{"compound": "Al3GaAs4", "space_group": "P-43m", "method": "DFT (PBE)", "ρ [g/cc]": 3.961, "average distance from each atom to its closest neighbor [angstrom]": 2.482, "cell parameter a [angstrom]": 5.737, "average distance from Al to its 4 nearest neighbors [angstrom]": 2.481, "average distance from Ga to its 4 nearest neighbors [angstrom]": 2.493}
{"compound": "GaAl3PSb2As", "space_group": "Pm", "method": "r2SCAN meta-GGA", "ρ [g/cc]": 4.116, "average distance from each atom to its closest neighbor [angstrom]": 2.474, "cell parameter a [angstrom]": 6.809, "lattice constant b [angstrom]": 4.134, "lattice constant c [angstrom]": 7.167, "β (conventional cell) [deg]": 90.06}
{"compound": "monoclinic BiInF4", "space_group": "P2_1", "method": "DFT (PBE)", "ρ [g/cc]": 4.979, "average distance from each atom to its closest neighbor [angstrom]": 2.280, "cell parameter a [angstrom]": 5.641, "lattice constant b [angstrom]": 5.641, "lattice constant c [angstrom]": 8.381, "β (conventional cell) [deg]": 90.23}
{"compound": "cubic SnCsBr3", "expt.": "a = 5.803 Å (cubic perovskite, 300 K, powder XRD)", "method": "r2SCAN meta-GGA", "ρ [g/cc]": 4.092, "average distance from each atom to its closest neighbor [angstrom]": 3.163, "cell parameter a [angstrom]": 5.842, "average distance from Br to its 2 nearest neighbors [angstrom]": 2.921}
{"compound": "tetragonal Pb2SeS", "space_group": "P4/mmm", "method": "DFT (PBE)", "ρ [g/cc]": 7.606, "average distance from each atom to its closest neighbor [angstrom]": 3.061, "average distance from S to its 6 nearest neighbors [angstrom]": 3.061, "average distance from Se to its 6 nearest neighbors [angstrom]": 3.061}
{"compound": "K2Y2S3O", "space_group": "Pm", "method": "DFT (PBEsol)", "ρ [g/cc]": 3.279, "average distance from each atom to its closest neighbor [angstrom]": 2.624, "cell parameter a [angstrom]": 6.683, "lattice constant b [angstrom]": 3.843, "lattice constant c [angstrom]": 7.609, "β (conventional cell) [deg]": 107.4}
{"compound": "trigonal V2ScK2CsO8", "space_group": "P-3m1", "method": "DFT (PBE)", "ρ [g/cc]": 3.447, "average distance from each atom to its closest neighbor [angstrom]": 2.001, "cell parameter a [angstrom]": 5.867, "lattice constant c [angstrom]": 7.853, "average distance from Cs to its 7 nearest neighbors [angstrom]": 3.240, "average distance from K to its 7 nearest neighbors [angstrom]": 2.930}
{"compound": "cubic Pb4Te3S", "space_group": "Pm-3m", "method": "DFT (PBEsol)", "ρ [g/cc]": 8.123, "average distance from each atom to its closest neighbor [angstrom]": 3.168, "cell parameter a [angstrom]": 6.335, "average distance from S to its 6 nearest neighbors [angstrom]": 3.168, "average distance from Te to its 6 nearest neighbors [angstrom]": 3.168}
{"compound": "cubic In3AlP4", "space_group": "P-43m", "method": "DFT (PBE)", "ρ [g/cc]": 4.134, "average distance from each atom to its closest neighbor [angstrom]": 2.470, "cell parameter a [angstrom]": 5.838, "average distance from In to its 4 nearest neighbors [angstrom]": 2.570, "average distance from Al to its 4 nearest neighbors [angstrom]": 2.409}
{"compound": "orthorhombic Al5GaSb2As4", "space_group": "Pmm2", "method": "r2SCAN meta-GGA", "ρ [g/cc]": 4.159, "average distance from each atom to its closest neighbor [angstrom]": 2.491, "cell parameter a [angstrom]": 4.129, "lattice constant b [angstrom]": 12.40, "lattice constant c [angstrom]": 5.832, "average distance from As to its 4 nearest neighbors [angstrom]": 2.476}
{"compound": "CuInHfO4", "space_group": "Imma", "method": "r2SCAN meta-GGA", "remark": "doubtful: a reported test of magnetic order or of stability may not show what is said of it", "ρ [g/cc]": 8.271, "average distance from each atom to its closest neighbor [angstrom]": 1.994, "cell parameter a [angstrom]": 6.508, "lattice constant b [angstrom]": 7.177, "lattice constant c [angstrom]": 7.235}
{"compound": "Li2Sr6SbAsO12", "space_group": "R-3", "method": "DFT (PBEsol)", "ρ [g/cc]": 5.206, "average distance from each atom to its closest neighbor [angstrom]": 2.095, "cell parameter a [angstrom]": 9.630, "lattice constant c [angstrom]": 11.06, "average distance from Sb to its 6 nearest neighbors [angstrom]": 2.002, "average distance from As to its 6 nearest neighbors [angstrom]": 1.883}
{"compound": "monoclinic AlGa2SbAs2", "space_group": "Cm", "method": "DFT (PBEsol)", "ρ [g/cc]": 4.914, "average distance from each atom to its closest neighbor [angstrom]": 2.483, "cell parameter a [angstrom]": 17.88, "lattice constant b [angstrom]": 4.123, "lattice constant c [angstrom]": 8.253, "β (conventional cell) [deg]": 103.4}
{"compound": "Y3GaSc6N10", "space_group": "Pm", "method": "DFT (PBEsol)", "ρ [g/cc]": 5.134, "average distance from each atom to its closest neighbor [angstrom]": 2.204, "cell parameter a [angstrom]": 7.211, "lattice constant b [angstrom]": 4.598, "lattice constant c [angstrom]": 7.281, "β (conventional cell) [deg]": 90.24}
{"compound": "PdPtSe2S2", "space_group": "P-1", "method": "DFT (PBEsol)", "ρ [g/cc]": 7.011, "average distance from each atom to its closest neighbor [angstrom]": 2.297, "cell parameter a [angstrom]": 5.545, "lattice constant b [angstrom]": 5.681, "average distance from Pd to its 4 nearest neighbors [angstrom]": 2.383, "average distance from Pt to its 4 nearest neighbors [angstrom]": 2.371}
{"compound": "rhombohedral Nb2LiNaO6", "space_group": "R3", "method": "DFT (PBEsol)", "ρ [g/cc]": 4.564, "average distance from each atom to its closest neighbor [angstrom]": 1.957, "average distance from Li to its 6 nearest neighbors [angstrom]": 2.205, "average distance from Na to its 6 nearest neighbors [angstrom]": 2.400}
{"compound": "monoclinic Si3GeO8", "space_group": "C2", "method": "DFT (PBE)", "ρ [g/cc]": 2.580, "average distance from each atom to its closest neighbor [angstrom]": 1.640, "cell parameter a [angstrom]": 7.192, "lattice constant b [angstrom]": 7.188, "lattice constant c [angstrom]": 7.093, "β (conventional cell) [deg]": 90.29}
{"compound": "monoclinic In2Ba3Sb4", "space_group": "C2/m", "method": "DFT (PBE)", "ρ [g/cc]": 5.521, "average distance from each atom to its closest neighbor [angstrom]": 3.166, "cell parameter a [angstrom]": 17.82, "lattice constant b [angstrom]": 4.860, "lattice constant c [angstrom]": 8.274, "β (conventional cell) [deg]": 108.6}
{"compound": "tetragonal Sb2Ga2YN5", "space_group": "I-4m2", "method": "DFT (PBEsol)", "ρ [g/cc]": 5.949, "average distance from each atom to its closest neighbor [angstrom]": 2.103, "cell parameter a [angstrom]": 3.489, "lattice constant c [angstrom]": 24.86, "average distance from Sb to its 4 nearest neighbors [angstrom]": 2.236}
{"compound": "monoclinic Te2S", "space_group": "C2", "method": "PBE+D3(BJ)", "ρ [g/cc]": 5.766, "average distance from each atom to its closest neighbor [angstrom]": 2.560, "cell parameter a [angstrom]": 7.106, "lattice constant b [angstrom]": 4.247, "lattice constant c [angstrom]": 5.484, "β (conventional cell) [deg]": 91.03}
{"compound": "rhombohedral BiSbI6", "space_group": "R3", "method": "PBE+D3(BJ)", "ρ [g/cc]": 5.495, "average distance from each atom to its closest neighbor [angstrom]": 3.041, "cell parameter a [angstrom]": 7.458, "lattice constant c [angstrom]": 20.56, "average distance from Bi to its 6 nearest neighbors [angstrom]": 3.093, "average distance from Sb to its 6 nearest neighbors [angstrom]": 3.036}
{"compound": "tetragonal SrBa3Li2Na2H12", "space_group": "P-4m2", "method": "DFT (PBE)", "ρ [g/cc]": 3.463, "average distance from each atom to its closest neighbor [angstrom]": 2.144, "cell parameter a [angstrom]": 5.788, "lattice constant c [angstrom]": 8.181, "average distance from Ba to its 12 nearest neighbors [angstrom]": 2.906, "average distance from Sr to its 12 nearest neighbors [angstrom]": 2.864}
{"compound": "Si3GeN4O2", "space_group": "P1", "method": "DFT (PBE)", "ρ [g/cc]": 3.216, "average distance from each atom to its closest neighbor [angstrom]": 1.692, "cell parameter a [angstrom]": 4.962, "lattice constant b [angstrom]": 5.332, "lattice constant c [angstrom]": 5.344, "average distance from Si to its 4 nearest neighbors [angstrom]": 1.715}
{"compound": "monoclinic Au2Pt2ZrLu", "space_group": "Cm", "method": "DFT (PBE)", "ρ [g/cc]": 15.34, "average distance from each atom to its closest neighbor [angstrom]": 2.844, "cell parameter a [angstrom]": 9.544, "lattice constant b [angstrom]": 3.582, "lattice constant c [angstrom]": 7.170, "β (conventional cell) [deg]": 111.9}